{"compound": "amorphous InGaZnO4", "system": "O atom (bonded to 1 In, 1 Ga and 1 Zn at 1.80 to 2.07 Å), defect-free, quenched sample 8", "method": "LAK on r2SCAN geometries", "remark": "such values missed their lab check; a learned potential made the glass", "quadrupole coupling C_Q of ¹⁷O [MHz]": 5.03}
{"compound": "bare Co(0001)", "system": "reaction C4H9S* + H2O → BuSH + OH* at a full inhibitor layer of butanethiol (bound by BuSH → C4H9S* + ½ H2; 6.1 per nm²), 1.47 nm² cell", "method": "rev-vdW-DF2//r2SCAN+rVV10", "remark": "r2SCAN+rVV10 missed its lab check on layers' densities and losses; a higher saddle may lie on the way", "transition-state energy (relative to the separated reactants) [eV]": 1.29, "largest barrier from a minimum on the path itself [eV]": 0.87}
{"compound": "α-titanium", "space_group": "P63/mmc, no. 194", "system": "r2SCAN structure", "method": "r2SCAN + Boltzmann transport with a constant mean free path", "remark": "this method missed its lab check; the lattice has imaginary phonons at 295 K in one or more functionals; the bands' parts of the mean Hall coefficient nearly cancel, so unequal scattering could change even its sign", "ordinary weak-field Hall coefficient at 295 K (negative if electron-like) (field along a) [×10⁻¹⁰ m³/C]": -1.78, "ordinary weak-field Hall coefficient at 295 K (negative if electron-like) (field along c) [×10⁻¹⁰ m³/C]": 0.232, "ordinary weak-field Hall coefficient at 295 K (negative if electron-like) (averaged over directions) [×10⁻¹⁰ m³/C]": -1.11}
{"compound": "Rh(111) with 9.1 F/nm² on the terrace", "system": "etch step *RhF2 + *F → RhF3(g) (the Rh is an adatom, and takes F from the terrace), 0.99 nm² cell", "method": "RPBE//r2SCAN+rVV10", "remark": "not checked against measurements; its electronic state is in doubt; r2SCAN+rVV10's magnetism here may be an artefact; the open-shell product is less sure", "reaction energy (to the separated products) [eV]": 0.45, "desorption energy of the gaseous product [eV]": 0.49, "desorption energy of the gaseous product (from its lowest adsorbed form found) [eV]": 1.05}
{"compound": "an O vacancy near the interface of amorphous HfO2 on amorphous In2O3", "system": "6.5 Å into the amorphous In2O3 from interface 1, at a site bonded to 4 In, Fermi level at the VBM of amorphous In2O3, against O2 molecules", "method": "r2SCAN meta-GGA", "remark": "one site in one model; not checked against measurements", "formation energy (charge 0) [eV]": 3.81}
{"compound": "gaseous GaFCl", "system": "name: chlorofluorogallium", "method": "ωB97M-V//ωB97X-D3(BJ)", "remark": "not checked against measurements", "vertical ionization energy [eV]": 9.82, "adiabatic ionization energy [eV]": 8.63, "vertical electron affinity [eV]": 2.44, "adiabatic electron affinity [eV]": 3.04, "anion vertical detachment energy [eV]": 3.56}
{"compound": "rutile TiO2 codoped with 1 Al_Ti and 1 Ta_Ti per 8 f.u.", "system": "lowest arrangement found, (101) film clamped to the lattice of RuO2, space group P1, the ideal rutile cell's axes", "method": "r2SCAN+rVV10", "remark": "not checked against measurements; for one orientation of the dopants; undoped rutile TiO2 comes out much too soft; includes local shifts around the defects", "mean polar displacement of Ti along a [Å]": 0.019, "mean polar displacement of Ti along b [Å]": 0.018, "mean polar displacement of Ti along c [Å]": 0.033, "ionic polarization from formal charges [μC/cm²]": 6.9}
{"compound": "In in place of one Si atom 3.0 Å below the Co/Si-terminated CoSi(100) surface", "method": "r2SCAN+rVV10 on rescaled rev-vdW-DF2 geometries", "remark": "the same calculation in rev-vdW-DF2 missed its lab check on pure metals; the slab may have a lower magnetic state; the clean slab may be magnetic", "substitution energy (In taken from gaseous InH3 minus 3/2 H2, Si returned to solid Si) [eV]": 0.67}
{"compound": "wurtzite GaN", "space_group": "P63mc", "system": "B on Ga's site next to interstitial N, charge -1", "method": "r2SCAN meta-GGA", "Bader charge of Ga (mean over 3 atoms 3.2 Å from the defect's centre) [e]": 1.61, "Bader charge of N (mean over 2 atoms 3.3 Å from the defect's centre) [e]": -1.61, "Bader charge of Ga (mean over 2 atoms 3.6 Å from the defect's centre) [e]": 1.60}
{"compound": "alpha-stannous oxide", "system": "Ta interstitial defect", "method": "HSE06 hybrid DFT", "remark": "an unsure finite-size correction; a lower state may be missing; a charge may not be stable; unreliable, as a larger cell changes the relaxation energy greatly; this method missed its lab check on levels", "mean phonon energy (hole capture at charge +1) [meV]": 39}
{"compound": "bixbyite In2O3", "space_group": "Ia-3", "system": "Sc on In's site, in its lowest form at each charge", "method": "DD-r2SCAN", "remark": "the supercell may bias an open shell's anisotropy; not checked against measurements", "lowest principal value of the elastic dipole (positive if it expands the crystal) (charge +1, Fermi level at the valence band top) [eV]": -1.6, "middle principal value of the elastic dipole (positive if it expands the crystal) (charge +1, Fermi level at the valence band top) [eV]": 0.0, "highest principal value of the elastic dipole (positive if it expands the crystal) (charge +1, Fermi level at the valence band top) [eV]": 1.6}
{"compound": "cubic zinc telluride", "system": "Au replacing Zn", "method": "r2SCAN+rVV10", "Bader charge of the Au atom (defect charge 0) [e]": -0.26, "Bader charge of the Au atom (defect charge -1) [e]": -0.30}
{"compound": "gas-phase dissociative electron attachment e⁻ + Ru(MeCp)H → Ru(MeCp)⁻ + H", "method": "ωB97M-V//ωB97X-D3(BJ)", "remark": "not checked against measurements; a ground state's spin is unsure", "thermochemical threshold energy at 0 K [eV]": 2.84}
{"compound": "zinc-blende indium(III) arsenide", "space_group": "F-43m, no. 216", "system": "B interstitial defect", "method": "DD-RSH-CAM + a hydrogenic model with r2SCAN's band mass", "remark": "a lower state may be missing; spin-orbit coupling matters here, and is left out; this method missed its lab check", "transition level above valence band (+1/0) [eV]": 0.53, "transition level below conduction band (+1/0) [eV]": 0.00}
{"compound": "amorphous SiO2 with 4.1 OH/nm²", "system": "reaction O-H* + Hf(NMe2)4 → O-Hf(NMe2)3* + HNMe2 (Hf(NMe2)4 = tetrakis(dimethylamido)hafnium) at a full inhibitor layer of 1,2,4-triazole (bound by triazole + OH* → C2H2N3* + H2O; 3.4 per nm²), 1.45 nm² cell", "method": "rev-vdW-DF2//r2SCAN+rVV10", "remark": "not checked against measurements; a higher saddle may lie on the way; an unconfirmed saddle; one patch of a glass that a learned potential made; the slab has a lower form", "transition-state energy (relative to the separated reactants) [eV]": 0.16, "activation barrier (from the adsorbed state) [eV]": 1.03}
{"compound": "Ru (ruthenium metal)", "space_group": "P63/mmc, no. 194", "system": "N interstitial defect, 96-site supercell", "method": "r2SCAN meta-GGA", "Bader charge of N [e]": -1.09, "shortest N-Ru distance [Å]": 2.01, "coordination number of N": 6, "relaxation volume [Å³]": 8.1, "isotropic value of the elastic dipole tensor [eV]": 17.0}
{"compound": "the reaction cyclo[CH(SiCl)CHCHCHCH]* → cyclo[CH(Si)CHCHCHCH]* + Cl* on Si-terminated CoSi2(111)", "method": "RPBE//rev-vdW-DF2", "remark": "not checked against measurements", "reaction energy (each species adsorbed separately) [eV]": -0.38}
{"compound": "O at the Σ3 (112)[1-10] symmetric tilt grain boundary of bcc Mo", "system": "substituting on the most compressed Mo site, one solute atom per 0.73 nm²", "method": "r2SCAN meta-GGA", "remark": "this method missed its lab check; the solute relaxes over 1 Å off that site", "segregation energy from an interstitial site in bulk Mo (negative if bound) [eV]": 0.08}
{"compound": "gaseous MgH(NEtMe)", "system": "name: (ethylmethylamido)hydridomagnesium", "method": "ωB97M-V//ωB97X-D3(BJ)", "remark": "not checked against measurements", "vertical ionization energy [eV]": 7.44, "adiabatic ionization energy [eV]": 7.16, "adiabatic electron affinity [eV]": 0.06, "anion vertical detachment energy [eV]": 0.72}
{"compound": "GaAs (space group F-43m) doped with Cd to 1.4×10²¹ cm⁻³ (6.25% substitution of Ga)", "system": "periodic array of neutral dopants, at the undoped r2SCAN lattice, no spin-orbit coupling", "method": "r2SCAN meta-GGA", "remark": "not checked against measurements", "band velocity relative to the undoped band's (corrected for the array's band folding, at the Fermi surface)": 0.96, "spectral weight kept by the unfolded band (at the Fermi surface) [%]": 76, "share of the band on Cd (at the Fermi surface) [%]": 5.9, "share of the band on the replaced atom before doping (at the Fermi surface) [%]": 1.8}
{"compound": "beta-Ga2O3", "space_group": "C2/m", "system": "Sb on Ga's site, octahedral Ga site, charge +2", "method": "HSE06 hybrid DFT", "on-site force constant of Sb (softest direction) [eV/Å²]": 34.1, "on-site force constant of Sb (intermediate direction) [eV/Å²]": 41.1, "on-site force constant of Sb (stiffest direction) [eV/Å²]": 45.0}
{"compound": "second transition state of water attack on the SiO2 model cluster Si(OSiH3)2(OCH3)-OSiH3 in aqueous solution (Si–O cleavage pathway)", "system": "3 further explicit waters, in pure water, associative path; at this point: H transfer", "method": "ωB97M-V/SMD//B3LYP-D4", "Si-O Wiberg bond order (bond to the leaving group)": 0.56, "intrinsic atomic orbital charge on the central Si [e]": 1.86, "intrinsic atomic orbital charge on the leaving O [e]": -1.03}
{"compound": "Mg3TiNi2", "space_group": "Fd-3m, no. 227", "method": "r2SCAN meta-GGA", "lattice constant a [Å]": 11.561, "lab value": "a = 11.618 Å (X-ray powder diffraction)"}
{"compound": "the gas-phase dissociative electron attachment e⁻ + ZnMe(NCO) → ZnMe⁻ + NCO", "method": "ωB97M-V//ωB97X-D3(BJ)", "remark": "not checked against measurements", "thermochemical threshold energy at 0 K [eV]": 3.79}
{"compound": "W-doped InGaZnO4 (R3m, 6.25% of In sites, 7.7×10²⁰ cm⁻³)", "system": "crystal with Ga and Zn in separate layers, periodic array of neutral dopants, at the undoped r2SCAN lattice, site symmetry 3m", "method": "r2SCAN meta-GGA", "remark": "not checked against measurements", "mean nearest-neighbor distance of W [Å]": 2.090, "shortest nearest-neighbor distance of W [Å]": 2.084, "longest nearest-neighbor distance of W [Å]": 2.095, "displacement of W from the lattice site [Å]": 0.02, "magnetic moment per dopant [μB]": 2.39, "mean nearest-neighbor distance of the replaced atom in the undoped host [Å]": 2.188}
{"compound": "freestanding HfO2 membrane with (-111) faces and 5 cation layers, derived from the monoclinic P21/c polymorph", "system": "with 1 × (3 O replaced by 2 N) on each face per 44 Å² cell", "method": "one-shot HSE06 on r2SCAN+rVV10 orbitals and geometries", "remark": "not checked against measurements", "surface energy (mean of both faces, relative to the crystal and free NH3 and H2O at 0 K) [J/m²]": 3.01, "energy relative to the bulk monoclinic (P21/c) phase and free NH3 and H2O at 0 K [meV per cation]": 819.2, "energy change from the bare film (per 3 O replaced by 2 N, taking up NH3 and giving off H2O, negative if favorable) [eV]": 5.119, "change in ionisation energy from the bare film (from the bulk band edge, mean of both faces) [eV]": -0.36}
{"compound": "splitting of chemisorbed SiFI2 into adsorbed SiI2 and a fluorine adatom on Si-terminated WSi2(112) with the tetragonal structure", "method": "harmonic transition-state theory on rev-vdW-DF2", "remark": "this method missed its lab check on barriers; a pose with a barely broken bond is lower", "log10 of the backward rate constant in s⁻¹ (300 °C, per site at unit coverages)": 1.7}
{"compound": "splitting of a free MnI(CO) molecule into neutral Mn(CO) and I fragments", "method": "PBE0-D3(BJ)//ωB97X-D3(BJ)", "remark": "not checked against measurements; a ligand is only loosely held, with no true bond", "bond dissociation energy at 0 K [eV]": 3.26}
{"compound": "the reaction AlH(CH3)2Cl* + TiCl3* → Al(CH3)2Cl* + TiHCl3* on Al-terminated γ-TiAl(110)", "method": "RPBE//rev-vdW-DF2", "remark": "a bond is so stretched that an adsorbate may be little more than its pieces; may include the slab's own magnetism; the barrier may be far too high, as the path may not begin at the reactant's lowest pose; the path may not begin at the reactant's pose; no saddle, as the path falls straight to the products", "energy of the proposed path's top above the separately adsorbed reactants [eV]": 0.55}
{"compound": "single Si adatom on Si(111), with one H on each top Si atom", "method": "r2SCAN+rVV10", "remark": "it has partly or wholly broken a bond of the surface", "distance to the nearest H atom (at its lowest site) [Å]": 1.53, "height above the clean surface's outermost atom (at its lowest site) [Å]": 0.37, "Bader charge (at its lowest site) [e]": 0.94, "magnitude of its Hirshfeld spin moment (at its lowest site) [μB]": 0.00}
{"compound": "4H-SiC (P63mc) with Ge on 0.781% of the Si sites (3.8×10²⁰ cm⁻³)", "system": "periodic array of neutral dopants, site beside 4 C (hexagonal), at the undoped r2SCAN lattice, site symmetry 3m, no spin-orbit coupling", "method": "TASK on r2SCAN geometries", "remark": "not checked against measurements; another form is close in energy, and other methods may prefer it", "number of free carriers per dopant in the host's bands": 0.00}
{"compound": "anatase TiO2", "space_group": "I41/amd", "system": "Cl migration by the interstitial mechanism, path: the lowest for long-range travel within one plane, charge +1", "method": "r2SCAN meta-GGA", "remark": "a rival form or path lies close; not checked against measurements", "migration volume (positive if pressure raises the barrier) [Å³]": 4.7, "slope of the migration barrier with tensile biaxial strain in the (001) plane [meV/%]": 16, "slope of the migration barrier with tensile strain under uniaxial stress along [100] (minimum over orientations) [meV/%]": -134, "slope of the migration barrier with tensile strain under uniaxial stress along [100] (maximum over orientations) [meV/%]": 147}